Ag2O3 (Fdd2, orthorhombic); r2SCAN; relative mass loss Δm/m_0 for the first O2 release step 6.1 %
Cu2As2O7 (C2/m); PBEsol; average volume per atom 12.5 Å³/atom [measured: Cu2As2O7 (C2/c): volume 12.40 Å³/atom (293 K, diffraction)]
Lu2InC (P63/mmc, hexagonal); r2SCAN; elastic shear modulus 54 GPa; Young's modulus 132 GPa
Hf2Zr2Al3 (P6/mmm, hexagonal), without spin polarization; r2SCAN; average volume per atom 19.3 Å³/atom
BaUSb3 (I4/mmm, tetragonal); PBE; net magnetic moment μ 0.00 μB/atom
Li2CO3 (Cm, monoclinic); r²SCAN+rVV10; compression modulus 57 GPa [measured: Li2CO3 (C2/c): bulk modulus 31.5 GPa (powder, high-pressure neutron diffraction)]
Ca2PbO3 (P21/m, monoclinic); r²SCAN+rVV10; elastic shear modulus 31 GPa; Young's modulus 82 GPa
K2Co2O5 (R32); r²SCAN+U; average volume per atom 18.7 Å³/atom
LuSi (Pnma, orthorhombic); r2SCAN; compression modulus 101 GPa
Cs2WO2F4 (Cm, monoclinic); HSE06+D3; average volume per atom 18.7 Å³/atom
Cs3CoFeO5 (P3m1, trigonal); r²SCAN+rVV10; net magnetic moment μ 0.00 μB/atom
CsScS2 (C2/c, monoclinic); HSE06; net magnetic moment μ 0.00 μB/atom
Ba3AsN (Pnma, orthorhombic); HSE06; calculated bandgap 1.07 eV
CP2O3NF3 (P1, triclinic); r²SCAN+D4; average volume per atom 15.2 Å³/atom
RbAuF6 (P42/mcm, tetragonal); r2SCAN; average volume per atom 18.2 Å³/atom
NaCoSi2O6 (P43212); r2SCAN; calculated bandgap 0.87 eV
LiBeBN2 (Cccm, orthorhombic); r2SCAN; net magnetic moment μ 0.00 μB/atom
PtHf2O6 (P42/mnm, tetragonal); r2SCAN; density 9.92 g cm⁻³; decomposition energy (negative if stable) 78 meV per atom; atomization energy per atom 6.60 eV per atom
TiNbC2 (R-3m); PBE; density 6.37 g cm⁻³; decomposition energy (negative if stable) -19 meV per atom; atomization energy per atom 7.72 eV per atom; electronic density of states at the Fermi level N(E_F) 0.32 per eV per atom
CsLa2Cl5 (I4/mcm, tetragonal); r2SCAN; net magnetic moment μ 0.00 μB/atom
YFeSi2 (Cmcm, orthorhombic), without spin polarization; r2SCAN; elastic shear modulus 87 GPa; Young's modulus 212 GPa
ThNI (Pmmn); r²SCAN+rVV10; net magnetic moment μ 0.00 μB/atom
RbLiSiF6 (P-31c, trigonal); r2SCAN; average volume per atom 14.6 Å³/atom
InCrO3 (R3c); r²SCAN+U+rVV10; ΔH_f -2.12 eV per atom